DFT results

When MgGa2GeN4 (Pmn21) (temperature: 300) is calculated with r²SCAN+rVV10, the lattice contribution to the thermal conductivity at 300 K, maximized over direction (Boltzmann equation, r2SCAN functional) is 98.47 W/m-K, the average lattice thermal conductivity κL at 300 K without isotope scattering (Boltzmann transport equation, r2SCAN) is 102.01 W/m-K, the four-phonon scattering fraction for heat-carrying modes at 300 K from the Boltzmann transport equation with r2SCAN is 2.7 %, the MFP below which phonons contribute 50% of κ_lat at 300 K (r²SCAN, BTE) is 459.0 nm, the lattice thermal conductivity along the a axis at 300 K from the Boltzmann transport equation with r2SCAN is 93.91 W/m-K and the κph(300 K) parallel to b from the Peierls–Boltzmann equation at the r²SCAN level is 90.97 W/m-K.
We ran r²SCAN on PbZnO2 (Ima2) and found that its lattice contribution to the thermal conductivity at 300 K, maximized over direction (Boltzmann equation, r2SCAN functional) is 2.29 W/m-K.
When Ba2Ge (Fm-3m) (temperature: 300) is calculated with r²SCAN, the lattice contribution to the thermal conductivity at 300 K, maximized over direction (Boltzmann equation, r2SCAN functional) is 2.23 W/m-K, the average lattice thermal conductivity κL at 300 K without isotope scattering (Boltzmann transport equation, r2SCAN) is 2.24 W/m-K, the four-phonon scattering fraction for heat-carrying modes at 300 K from the Boltzmann transport equation with r2SCAN is 9.7 %, the MFP below which phonons contribute 50% of κ_lat at 300 K (r²SCAN, BTE) is 33.1 nm, the lattice thermal conductivity along the a axis at 300 K from the Boltzmann transport equation with r2SCAN is 2.23 W/m-K and the κph(300 K) parallel to b from the Peierls–Boltzmann equation at the r²SCAN level is 2.23 W/m-K.
When ZnAl2O4 spinel (Fd-3m) (temperature: 300) is calculated with r²SCAN, the lattice contribution to the thermal conductivity at 300 K, maximized over direction (Boltzmann equation, r2SCAN functional) is 29.19 W/m-K, the average lattice thermal conductivity κL at 300 K without isotope scattering (Boltzmann transport equation, r2SCAN) is 30.04 W/m-K, the four-phonon scattering fraction for heat-carrying modes at 300 K from the Boltzmann transport equation with r2SCAN is 2.9 %, the MFP below which phonons contribute 50% of κ_lat at 300 K (r²SCAN, BTE) is 109.2 nm, the lattice thermal conductivity along the a axis at 300 K from the Boltzmann transport equation with r2SCAN is 29.19 W/m-K and the κph(300 K) parallel to b from the Peierls–Boltzmann equation at the r²SCAN level is 29.19 W/m-K. In experiments on it, the thermal conductivity is 27.3 W/(m K) (ceramic, 97.0% dense, xenon flash).
When wakefieldite (YVO4) (temperature: 300) is calculated with r²SCAN, the lattice contribution to the thermal conductivity at 300 K, maximized over direction (Boltzmann equation, r2SCAN functional) is 11.55 W/m-K, the average lattice thermal conductivity κL at 300 K without isotope scattering (Boltzmann transport equation, r2SCAN) is 9.29 W/m-K, the four-phonon scattering fraction for heat-carrying modes at 300 K from the Boltzmann transport equation with r2SCAN is 7.9 %, the MFP below which phonons contribute 50% of κ_lat at 300 K (r²SCAN, BTE) is 23.1 nm, the lattice thermal conductivity along the a axis at 300 K from the Boltzmann transport equation with r2SCAN is 8.14 W/m-K and the κph(300 K) parallel to b from the Peierls–Boltzmann equation at the r²SCAN level is 8.14 W/m-K. When it is measured, the thermal conductivity is 8.9 W/(m K) (in the basal plane, 295 K, quasi-one-dimensional flash method).
When Cd4PTe2I (Pmn21) (temperature: 300) is calculated with r²SCAN+rVV10, the lattice contribution to the thermal conductivity at 300 K, maximized over direction (Boltzmann equation, r2SCAN functional) is 1.14 W/m-K, the average lattice thermal conductivity κL at 300 K without isotope scattering (Boltzmann transport equation, r2SCAN) is 1.05 W/m-K, the four-phonon scattering fraction for heat-carrying modes at 300 K from the Boltzmann transport equation with r2SCAN is 25.0 %, the MFP below which phonons contribute 50% of κ_lat at 300 K (r²SCAN, BTE) is 57.0 nm, the lattice thermal conductivity along the a axis at 300 K from the Boltzmann transport equation with r2SCAN is 1.08 W/m-K and the κph(300 K) parallel to b from the Peierls–Boltzmann equation at the r²SCAN level is 0.93 W/m-K.
We ran r²SCAN+rVV10 on chalcopyrite MgSnSb2 (temperature: 300) and found that its lattice contribution to the thermal conductivity at 300 K, maximized over direction (Boltzmann equation, r2SCAN functional) is 8.03 W/m-K, its average lattice thermal conductivity κL at 300 K without isotope scattering (Boltzmann transport equation, r2SCAN) is 8.06 W/m-K, its four-phonon scattering fraction for heat-carrying modes at 300 K from the Boltzmann transport equation with r2SCAN is 18.8 %, its MFP below which phonons contribute 50% of κ_lat at 300 K (r²SCAN, BTE) is 342.2 nm, its lattice thermal conductivity along the a axis at 300 K from the Boltzmann transport equation with r2SCAN is 7.90 W/m-K and its κph(300 K) parallel to b from the Peierls–Boltzmann equation at the r²SCAN level is 7.90 W/m-K.
When MgAl2SnP4 (I-4) (temperature: 300, grain: 20) is calculated with r²SCAN, the lattice contribution to the thermal conductivity at 300 K, maximized over direction (Boltzmann equation, r2SCAN functional) is 25.97 W/m-K, the average lattice thermal conductivity κL at 300 K without isotope scattering (Boltzmann transport equation, r2SCAN) is 26.27 W/m-K, the four-phonon scattering fraction for heat-carrying modes at 300 K from the Boltzmann transport equation with r2SCAN is 5.2 %, the MFP below which phonons contribute 50% of κ_lat at 300 K (r²SCAN, BTE) is 276.1 nm, the lattice thermal conductivity along the a axis at 300 K from the Boltzmann transport equation with r2SCAN is 25.97 W/m-K and the κph(300 K) parallel to b from the Peierls–Boltzmann equation at the r²SCAN level is 25.97 W/m-K.
We ran r²SCAN+rVV10 on wurtzite InAs (P63mc) and found that its lattice contribution to the thermal conductivity at 300 K, maximized over direction (Boltzmann equation, r2SCAN functional) is 24.95 W/m-K and its isotope effect P = κ_pure/κ_nat − 1 on the lattice thermal conductivity at 300 K in vdW-corrected r2SCAN is 0.2 %.
When GaAlP2 (I-42d) (temperature: 300, grain: 20) is calculated with r²SCAN, the lattice contribution to the thermal conductivity at 300 K, maximized over direction (Boltzmann equation, r2SCAN functional) is 46.58 W/m-K, the average lattice thermal conductivity κL at 300 K without isotope scattering (Boltzmann transport equation, r2SCAN) is 46.54 W/m-K, the four-phonon scattering fraction for heat-carrying modes at 300 K from the Boltzmann transport equation with r2SCAN is 5.7 %, the MFP below which phonons contribute 50% of κ_lat at 300 K (r²SCAN, BTE) is 835.6 nm, the lattice thermal conductivity along the a axis at 300 K from the Boltzmann transport equation with r2SCAN is 45.19 W/m-K and the κph(300 K) parallel to b from the Peierls–Boltzmann equation at the r²SCAN level is 45.19 W/m-K.
When MnGeN2 (I-42d) (temperature: 300) is calculated with r²SCAN (remark: without scattering by spins), the lattice contribution to the thermal conductivity at 300 K, maximized over direction (Boltzmann equation, r2SCAN functional) is 65.04 W/m-K, the average lattice thermal conductivity κL at 300 K without isotope scattering (Boltzmann transport equation, r2SCAN) is 56.77 W/m-K, the lattice thermal conductivity along the a axis at 300 K from the Boltzmann transport equation with r2SCAN is 49.25 W/m-K, the κph(300 K) parallel to b from the Peierls–Boltzmann equation at the r²SCAN level is 49.25 W/m-K and the c-axis lattice thermal conductivity at 300 K from the Boltzmann transport equation with r2SCAN is 65.04 W/m-K.
When InGaP2 (Pmc21) (temperature: 300) is calculated with r²SCAN+rVV10, the lattice contribution to the thermal conductivity at 300 K, maximized over direction (Boltzmann equation, r2SCAN functional) is 57.71 W/m-K, the average lattice thermal conductivity κL at 300 K without isotope scattering (Boltzmann transport equation, r2SCAN) is 53.12 W/m-K, the four-phonon scattering fraction for heat-carrying modes at 300 K from the Boltzmann transport equation with r2SCAN is 23.5 %, the MFP below which phonons contribute 50% of κ_lat at 300 K (r²SCAN, BTE) is 513.1 nm, the lattice thermal conductivity along the a axis at 300 K from the Boltzmann transport equation with r2SCAN is 57.71 W/m-K and the κph(300 K) parallel to b from the Peierls–Boltzmann equation at the r²SCAN level is 49.81 W/m-K.
When BeCdGe2As4 (I-4) is calculated with r²SCAN, the lattice contribution to the thermal conductivity at 300 K, maximized over direction (Boltzmann equation, r2SCAN functional) is 15.13 W/m-K.
When LiAgIn2Te4 (Pc) is calculated with r²SCAN, the lattice contribution to the thermal conductivity at 300 K, maximized over direction (Boltzmann equation, r2SCAN functional) is 1.92 W/m-K.
When GaAsO4 (P21/c) (temperature: 300) is calculated with r²SCAN, the lattice contribution to the thermal conductivity at 300 K, maximized over direction (Boltzmann equation, r2SCAN functional) is 29.60 W/m-K, the average lattice thermal conductivity κL at 300 K without isotope scattering (Boltzmann transport equation, r2SCAN) is 23.15 W/m-K, the four-phonon scattering fraction for heat-carrying modes at 300 K from the Boltzmann transport equation with r2SCAN is 3.8 %, the MFP below which phonons contribute 50% of κ_lat at 300 K (r²SCAN, BTE) is 47.9 nm, the lattice thermal conductivity along the a axis at 300 K from the Boltzmann transport equation with r2SCAN is 29.52 W/m-K and the κph(300 K) parallel to b from the Peierls–Boltzmann equation at the r²SCAN level is 19.47 W/m-K.
We ran r²SCAN on marcasite-type RuAs2 (Pnnm) and found that its lattice contribution to the thermal conductivity at 300 K, maximized over direction (Boltzmann equation, r2SCAN functional) is 36.75 W/m-K.
When Ag2MgSnTe4 (I-4) (temperature: 300) is calculated with r²SCAN, the lattice contribution to the thermal conductivity at 300 K, maximized over direction (Boltzmann equation, r2SCAN functional) is 1.26 W/m-K, the average lattice thermal conductivity κL at 300 K without isotope scattering (Boltzmann transport equation, r2SCAN) is 1.25 W/m-K, the r2SCAN four-phonon scattering fraction for heat-carrying modes at 300 K is 29 %, the MFP below which phonons contribute 50% of κ_lat at 300 K (r²SCAN, BTE) is 73.3 nm, the lattice thermal conductivity along the a axis at 300 K from the Boltzmann transport equation with r2SCAN is 1.26 W/m-K and the κph(300 K) parallel to b from the Peierls–Boltzmann equation at the r²SCAN level is 1.26 W/m-K.
When Mg3HgSe4 (P-43m) is calculated with r²SCAN+rVV10, the lattice contribution to the thermal conductivity at 300 K, maximized over direction (Boltzmann equation, r2SCAN functional) is 3.09 W/m-K.
We ran r²SCAN on LaGeSbO6 (P312) (temperature: 300) and found that its lattice contribution to the thermal conductivity at 300 K, maximized over direction (Boltzmann equation, r2SCAN functional) is 9.64 W/m-K, its average lattice thermal conductivity κL at 300 K without isotope scattering (Boltzmann transport equation, r2SCAN) is 8.87 W/m-K, its four-phonon scattering fraction for heat-carrying modes at 300 K from the Boltzmann transport equation with r2SCAN is 4.2 %, its MFP below which phonons contribute 50% of κ_lat at 300 K (r²SCAN, BTE) is 28.3 nm, its lattice thermal conductivity along the a axis at 300 K from the Boltzmann transport equation with r2SCAN is 9.64 W/m-K and its κph(300 K) parallel to b from the Peierls–Boltzmann equation at the r²SCAN level is 9.64 W/m-K.
When BeSeO4 (I-4) (temperature: 300) is calculated with r²SCAN+rVV10, the lattice contribution to the thermal conductivity at 300 K, maximized over direction (Boltzmann equation, r2SCAN functional) is 20.75 W/m-K, the average lattice thermal conductivity κL at 300 K without isotope scattering (Boltzmann transport equation, r2SCAN) is 20.05 W/m-K, the four-phonon scattering fraction for heat-carrying modes at 300 K from the Boltzmann transport equation with r2SCAN is 15.3 %, the MFP below which phonons contribute 50% of κ_lat at 300 K (r²SCAN, BTE) is 41.4 nm, the lattice thermal conductivity along the a axis at 300 K from the Boltzmann transport equation with r2SCAN is 20.75 W/m-K and the κph(300 K) parallel to b from the Peierls–Boltzmann equation at the r²SCAN level is 20.75 W/m-K.
We ran r²SCAN on AlIrO3 (P63/mmc) (temperature: 300) and found that its lattice contribution to the thermal conductivity at 300 K, maximized over direction (Boltzmann equation, r2SCAN functional) is 155.42 W/m-K, its average lattice thermal conductivity κL at 300 K without isotope scattering (Boltzmann transport equation, r2SCAN) is 118.36 W/m-K, its four-phonon scattering fraction for heat-carrying modes at 300 K from the Boltzmann transport equation with r2SCAN is 1.7 %, its MFP below which phonons contribute 50% of κ_lat at 300 K (r²SCAN, BTE) is 137.9 nm, its lattice thermal conductivity along the a axis at 300 K from the Boltzmann transport equation with r2SCAN is 155.42 W/m-K and its κph(300 K) parallel to b from the Peierls–Boltzmann equation at the r²SCAN level is 155.42 W/m-K.
We ran r²SCAN on HfAl4C4 (R-3m) (temperature: 300) and found that its lattice contribution to the thermal conductivity at 300 K, maximized over direction (Boltzmann equation, r2SCAN functional) is 24.98 W/m-K, its average lattice thermal conductivity κL at 300 K without isotope scattering (Boltzmann transport equation, r2SCAN) is 19.66 W/m-K, its four-phonon scattering fraction for heat-carrying modes at 300 K from the Boltzmann transport equation with r2SCAN is 4.3 %, its MFP below which phonons contribute 50% of κ_lat at 300 K (r²SCAN, BTE) is 32.2 nm, its lattice thermal conductivity along the a axis at 300 K from the Boltzmann transport equation with r2SCAN is 24.98 W/m-K and its κph(300 K) parallel to b from the Peierls–Boltzmann equation at the r²SCAN level is 24.98 W/m-K.
We ran r²SCAN on LuY2Ga3O9 (P63cm) (temperature: 300) and found that its lattice contribution to the thermal conductivity at 300 K, maximized over direction (Boltzmann equation, r2SCAN functional) is 15.17 W/m-K, its average lattice thermal conductivity κL at 300 K without isotope scattering (Boltzmann transport equation, r2SCAN) is 12.23 W/m-K, its four-phonon scattering fraction for heat-carrying modes at 300 K from the Boltzmann transport equation with r2SCAN is 3.0 %, its MFP below which phonons contribute 50% of κ_lat at 300 K (r²SCAN, BTE) is 115.1 nm, its lattice thermal conductivity along the a axis at 300 K from the Boltzmann transport equation with r2SCAN is 10.63 W/m-K and its κph(300 K) parallel to b from the Peierls–Boltzmann equation at the r²SCAN level is 10.63 W/m-K.
When ZnSnP2 (Pna21) (temperature: 300) is calculated with r²SCAN, the lattice contribution to the thermal conductivity at 300 K, maximized over direction (Boltzmann equation, r2SCAN functional) is 37.79 W/m-K, the average lattice thermal conductivity κL at 300 K without isotope scattering (Boltzmann transport equation, r2SCAN) is 41.33 W/m-K, the four-phonon scattering fraction for heat-carrying modes at 300 K from the Boltzmann transport equation with r2SCAN is 15.2 %, the MFP below which phonons contribute 50% of κ_lat at 300 K (r²SCAN, BTE) is 518.9 nm, the lattice thermal conductivity along the a axis at 300 K from the Boltzmann transport equation with r2SCAN is 37.79 W/m-K and the κph(300 K) parallel to b from the Peierls–Boltzmann equation at the r²SCAN level is 36.66 W/m-K. As measured, ZnSnP2 (I-42d) has a thermal conductivity of 4.2 W/(m K) (polycrystal, 300 K, flash thermal diffusivity).